Calculated properties

[DFT-r2SCAN] Mg3IrAu2 (#123): ρλ along the c-axis = 11.17 10⁻¹⁶ Ω m²
[PBEsol+D3] LuOI (P4/nmm): volume per atom = 21.4 Å3/atom; vs experiment: volume = 22.80 Å³/atom (293 K, diffraction)
[GW (G0W0@HSE06)] BaPtSe6 (P-1): calculated smallest valence-to-conduction band gap at the same k-point = 2.393 eV
[DFT-r2SCAN] Cs4HgP2 (R-3m): theoretical density = 4.150 g/cc, avg. NN distance rNN = 3.096 Å, lattice parameter a = 6.224 Å, length of lattice vector c = 28.42 Å, mean radius of the first coordination shell around the cesium site = 3.982 Å
[DFT-HSE06] InHgBi2Sb2 (Pm): calculated band-gap energy = 0.00 eV
[optB88-vdW] TaTe4 (#124), uniaxial [001] strain of +0.8%: E_strain = 0.599 meV atom⁻¹, stress along the uniaxial loading direction (positive for tension) = 0.769 GPa
[DFT (LDA)] TiNbRu2 (Cmcm) (remark: doubtful: it includes the strain energy of another functional's geometry): E_f = -0.46 eV per atom
[PET-OMAD-S (machine-learned potential)] Ti2Zr3WC3 (#156) (remark: without LO-TO splitting): maximum zone-center phonon frequency (no LO-TO splitting) = 623 cm-1